[DFT-PBE] As (arsenic), free-standing 2D crystal: conduction band minimum below the vacuum level = 3.80 eV
[DFT (LDA)] wurtzite GaP [P63mc], (10-10) surface, 13.3 Å film: conduction band minimum below the vacuum level = 4.08 eV [observed: GaP (F-43m): electron affinity = 4 eV (300 K)]
[WC] rock-salt lead monoselenide(110), 13.2 Å slab: conduction band minimum below the vacuum level = 3.68 eV [observed: PbSe (Fm-3m): electron affinity = 4.2 eV]
[HSEsol] GaInSSe, free-standing 2D crystal (remark: doubtful): conduction band minimum below the vacuum level = 4.42 eV
[DFT-HSE06] ordered GeS1.5Se0.5, Te dopant on a S site (site 2 of 3) in a sheet, on 1 of 18 sublattice sites (remark: doubtful): conduction band minimum below the vacuum level = 5.61 eV
[rev-vdW-DF2] ReMo2VS8, free-standing 2D crystal: conduction band minimum below the vacuum level = 4.54 eV
[HSE06@PBE] rutile SnO2 [P42/mnm], (100) surface, 12.0 Å film: conduction band minimum below the vacuum level = 6.55 eV [observed: SnO2 (P42/mnm): electron affinity = 4.5 eV]
[DFT-PBEsol] Ge (germanium), (111) surface plane, 16.6 Å thick hydrogen-passivated film: conduction band minimum below the vacuum level = 4.27 eV
[DFT-PBEsol] AlInPAs(11-20) [R3m], 8.2 Å slab: conduction band minimum below the vacuum level = 4.11 eV
[rev-vdW-DF2] alpha-tin(II) oxide [P4/nmm], free-standing 2D crystal, 4-layer: conduction band minimum below the vacuum level = 3.94 eV [observed: SnO (P4/nmm): electron affinity = 3.8 eV (printed film about 4 nm thick, UPS)]
[DFT (LDA)] BiSbSTe2 [R3m], free-standing 2D crystal, 1 monolayer (remark: doubtful): conduction band minimum below the vacuum level = 4.34 eV
[DFT-PBEsol] chalcopyrite cadmium germanium diarsenide(110), 8.4 Å slab: conduction band minimum below the vacuum level = 4.44 eV
[DFT-PBEsol] CdCl2 (cadmium dichloride), Br dopant on a Cl site in a sheet, on 1 of 24 sublattice sites: conduction band minimum below the vacuum level = 3.97 eV
[vdW-DF-cx] 2H-molybdenum(IV) telluride [P6_3/mmc], free-standing 2D crystal, 3-layer: conduction band minimum below the vacuum level = 3.89 eV [observed: MoTe2 (P63/mmc): electron affinity = 4.14 eV (film, 5.6 nm, UPS valence edge combined with the Tauc gap)]
[HSE06@PBE] MgSnO2(010) [P2_1/m], 7.0 Å slab: conduction band minimum below the vacuum level = 2.60 eV
[HSE06@PBE] AlAs (aluminium arsenide), thin film exposing the (10-10) face, approx. thickness 14 Å, Sb instead of the outermost As: conduction band minimum below the vacuum level = 3.49 eV
[DFT-r2SCAN] GeSiN2O [Cm], (010) surface, 7.5 Å film: conduction band minimum below the vacuum level = 4.62 eV
[DFT-HSE06] GeS (germanium(II) sulfide), free-standing 2D crystal: conduction band minimum below the vacuum level = 2.89 eV
[PBE+rVV10L] 1T-stannic selenide [P-3m1], free-standing 2D crystal, 2-layer: conduction band minimum below the vacuum level = 5.32 eV [observed: SnSe2 (P-3m1): electron affinity = 5.18 eV (n-type)]
[rSCAN] K2Te (dipotassium telluride) [Fm-3m], (111) surface plane, 9.5 Å slab: conduction band minimum below the vacuum level = 1.27 eV
[DFT-PBE] Al2InAs3(11-20) [P3m1], 8.2 Å slab: conduction band minimum below the vacuum level = 4.07 eV
[PBE0@PBE] CaH2O2 [P-3m1], free-standing 2D crystal, 3-layer: conduction band minimum below the vacuum level = 0.54 eV
[DFT-r2SCAN] Si2N2O [Cmc21], (110) surface, 18.9 Å film: conduction band minimum below the vacuum level = 2.60 eV
[DFT-PBE] Ca3BN3 [P4/mmm], (110) surface, 12.6 Å film: conduction band minimum below the vacuum level = 2.02 eV
[PBE+D3(BJ)] BiSb3Se2Te4 [Cm], sheet, 1 layer: conduction band minimum below the vacuum level = 4.27 eV
[r2SCAN+D3(BJ)] ordered Cd0.2Hg0.8Se(100) [I-4m2], 6.6 Å slab: conduction band minimum below the vacuum level = 4.64 eV
[DFT-PBEsol] PbBr2 (plumbous bromide) [P4_2/mnm], (100) surface plane, 10.6 Å slab: conduction band minimum below the vacuum level = 4.08 eV
[DFT-PBE] GaSc2N3(10-10) [P-3m1], 8.1 Å slab: conduction band minimum below the vacuum level = 3.38 eV
[DFT (LDA)] beta-Si3N4 [P63/m], (0001) surface, 7.3 Å film: conduction band minimum below the vacuum level = 4.10 eV [observed: Si3N4 (amorphous): electron affinity = 2.1 eV]
[DFT-PBEsol] B2 KCl [Pm-3m], (110) surface, 13.2 Å film: conduction band minimum below the vacuum level = 1.18 eV [observed: KCl (Fm-3m): electron affinity = 0.413 eV]
[DFT-HSE06] GeTe (germanium(II) telluride), thin film exposing the (11-20) face, approx. thickness 8 Å, Cd instead of the outermost Ge: conduction band minimum below the vacuum level = 4.19 eV
[DFT-PBE] ZnSiAsSb(11-20) [R3m], 4.1 Å slab: conduction band minimum below the vacuum level = 4.12 eV